crystal & symmetry & functional & volume [Å³ per atom] & lab value \\
\hline
cubic V3AuN & Pm-3m, #221 & DFT-PBEsol & 12 & - \\
SrCuSn2 & Cmcm & DFT-PBE & 26 & volume = 25.24 Å³/atom (diffraction) \\
CaCu$_3$Ir$_4$O$_{12}$ & No. 204 & DFT (r2SCAN) & 10 & - \\
GdFe$_3$CoB & No. 191 & DFT (r2SCAN) & 13 & - \\